formula	space group	case	measured	method	remark	result
Ga2AlP3	C2221	-	-	GW (G0W0 from r²SCAN)	-	computed energy band gap 2.30 eV
As1 P1 Ta2	Pmc21, No. 26	-	-	PET-OMAD-S (machine-learned potential)	-	E_f -0.70 eV/atom
Ca2 P1	Pnnm, No. 58	cell parameters taken from Sr2P	-	HSE12s	-	computed energy band gap 0.00 eV
A15 V3Al	-	-	-	DFT-LDA	doubtful	net spin moment 0.18 μB/atom
Mo2 Nb1 Re1 Se8	Pmm2, No. 25	-	-	r²SCAN+rVV10	-	average DOS within approximately ±0.4 eV of the Fermi level 0.402 states/eV per atom
Bi1 O1 Sr3	Pm-3m, No. 221	-	-	DFT (PBEsol)	-	Poisson's ratio from the Hill-averaged bulk and shear moduli 0.267; isotropic aggregate VP 3.466 km s⁻¹; speed of sound (shear waves, polycrystal) 1.955 km s⁻¹; Debye temperature (elastic) 216.1 K
Mg3 Si2 Sr3 Zn1	P-62m, No. 189	-	-	TM	-	average volume per atom 25.3 Å³ per atom
Nb3 O8 W1	Pm-3m, No. 221	+2.4% strain along [111], no Poisson relaxation	-	PBEsol+DMFT	-	maximum long-time d-shell magnetic moment in the paramagnetic phase 1.466 μB; maximum short-time (τ = 0) d-shell moment 1.900 μB; ratio of the quasiparticle effective mass to the band mass 3.388
In1 Sn1	Pm-3m, No. 221	-	-	hybrid DFT (HSE06)	doubtful: the k-mesh, or the interpolation on it, may be too coarse	average DOS within approximately ±0.2 eV of the Fermi level 0.432 states/eV per atom
Nb2B3	Imm2	on the lattice of W2B3	-	DFT (r2SCAN)	-	electron-phonon coupling strength λ 0.564; mean free path of electrons at 300 K 4.666 nm
ZnHgSn2O6	R3	-	-	DFT (r2SCAN)	-	lowest zone-center optical phonon frequency (negative if imaginary) 69.10 1/cm
magnesium metastannate	R3c, No. 161	-	-	DFT (r2SCAN)	-	bulk modulus 177 GPa
C15 TaV2	-	[110] axis strained uniaxially by -2%	-	DFT (r2SCAN)	-	lowest zone-center optical phonon frequency (negative if imaginary) 149.2 1/cm
magnesium boronitride	P63/mmc, No. 194	(0001) in-plane biaxial strain of -1%	unstrained Mg3BN3 (P63/mmc): volume 12.46 Å³/atom (diffraction)	hybrid DFT (HSE06)	-	average volume per atom 12.2 Å³ per atom
La2 Ni1 Si2 Zn1	Pmm2, No. 25	cell parameters taken from Y2NiZnSi2	-	r²SCAN+rVV10	-	computed energy band gap 0.00 eV
Ag1 Cu5 Pt2	P4/mmm, No. 123	-	-	HISS+SOC	-	computed energy band gap 0.00 eV